First-principles data

Q: What does PET-OMat-S (machine-learned potential) give for rhombohedral Ti4HfCN4 (R3m)?
A: The cell volume per atom is 10.2 Å3/atom.

Q: What does CHGNet 0.3.0+D3(BJ) (machine-learned potential) give for rhombohedral KYS2 (R-3m) (at 3 GPa)?
A: The cell volume per atom is 23.8 Å3/atom.
In experiments on KYS2 (R-3m) at ambient pressure, the volume is 25.54 Å³/atom (293 K, diffraction).

Task: estimate the PET-MAD-S 1.6 (machine-learned potential) result for PbMgS2 (R3m).
Answer: cell volume per atom 28.0 Å3/atom

Task: estimate the Stillinger-Weber (force field) result for sphalerite ZnSe (+1% biaxial strain in the (111) plane).
Answer: cell volume per atom 23.0 Å3/atom
In experiments on unstrained ZnSe (F-43m), the volume is 22.76 Å³/atom (diffraction).

Q: What does DFT-r2SCAN give for monoclinic TiTaW2N4 (P2/m) (at 2.5 GPa)?
A: The cell volume per atom is 10.1 Å3/atom.

Task: estimate the PET-OMat-S (machine-learned potential) result for orthorhombic AuTe2I (Pmma) (-1.6% uniaxial strain along [010]).
Answer: cell volume per atom 32.0 Å3/atom
In the lab, unstrained AuTe2I (Pmma) shows a volume of 30.24 Å³/atom (diffraction).

Q: What does PBE+D3(BJ) give for LuTaS2Se2 (Pm)?
A: The cell volume per atom is 22.6 Å3/atom.

Q: What does DFT-PBE give for tetragonal AlTaO4 (I-4m2)?
A: The cell volume per atom is 11.8 Å3/atom.
Measurements on AlTaO4 (C2/m) find a volume of 11.73 Å³/atom (diffraction).

Q: What does SevenNet-0 (machine-learned potential) give for A15 V3Pt (Pm-3n) (+1.5% biaxial strain in the (110) plane)?
A: The cell volume per atom is 14.1 Å3/atom.
When unstrained V3Pt (Pm-3n) is measured, the volume is 13.89 Å³/atom (diffraction).

Task: estimate the MACE-MPA-0+D3(BJ) (machine-learned potential) result for hexagonal InGaSe2 (P-6m2).
Answer: cell volume per atom 27.5 Å3/atom

Q: What does PET-OMAD-S (machine-learned potential) give for tetragonal SrPbTi2O6 (P4/mmm)?
A: The cell volume per atom is 11.9 Å3/atom.

Q: What does DFT-PBE give for monoclinic TiNbO4 (P2_1)?
A: The cell volume per atom is 10.5 Å3/atom.

Task: estimate the DFT-PBEsol result for rock-salt InN (-0.75% biaxial strain in the (001) plane).
Answer: cell volume per atom 12.5 Å3/atom
Measurements on unstrained InN (P63mc) find a volume of 15.39 Å³/atom (diffraction).

Q: What does LAK give for CaH12O6Br2 (P321) (+0.5% uniaxial strain along [0001])?
A: The cell volume per atom is 10.6 Å3/atom.
As measured, unstrained CaH12O6Br2 (P321) has a volume of 11.04 Å³/atom (diffraction).

Q: What does Stillinger-Weber (force field) give for wurtzite ZnS (-1.6% biaxial strain in the (0001) plane)?
A: The cell volume per atom is 19.5 Å3/atom.
When unstrained ZnS (P63mc) is measured, the volume is 19.81 Å³/atom (diffraction).

Task: estimate the DFT-PBE result for tetragonal NaLaTi2O6 (P4/mmm) (at 9 GPa).
Answer: cell volume per atom 11.4 Å3/atom

Task: estimate the MACE-MPA-0 (machine-learned potential) result for orthorhombic SnSiO4 (Fmmm).
Answer: cell volume per atom 23.3 Å3/atom

Task: estimate the DFT-PBEsol result for CdAgCu2 (P4/mmm) (remark: doubtful).
Answer: cell volume per atom 14.7 Å3/atom

Task: estimate the DFT-PBEsol result for In2Ga3Sb3N8 (Pm).
Answer: cell volume per atom 14.8 Å3/atom

Task: estimate the DFT-PBEsol result for Al2PAs (Pmn21) (-0.8% biaxial strain in the (001) plane).
Answer: cell volume per atom 21.4 Å3/atom

Q: What does PBE+D2 give for monoclinic LiAsSe2 (C2/m)?
A: The cell volume per atom is 20.6 Å3/atom.
As measured, LiAsSe2 (Cc) has a volume of 21.74 Å³/atom (100 K, diffraction).

Task: estimate the PBE+D3(BJ) result for rock-salt InSe (Fm-3m).
Answer: cell volume per atom 24.9 Å3/atom

Q: What does DFT-PBEsol give for tetragonal Fe6GaSn (P4/mmm)?
A: The cell volume per atom is 12.4 Å3/atom.

Task: estimate the DFT-PBEsol result for tetragonal CoNi3Al4 (P4/mmm).
Answer: cell volume per atom 11.6 Å3/atom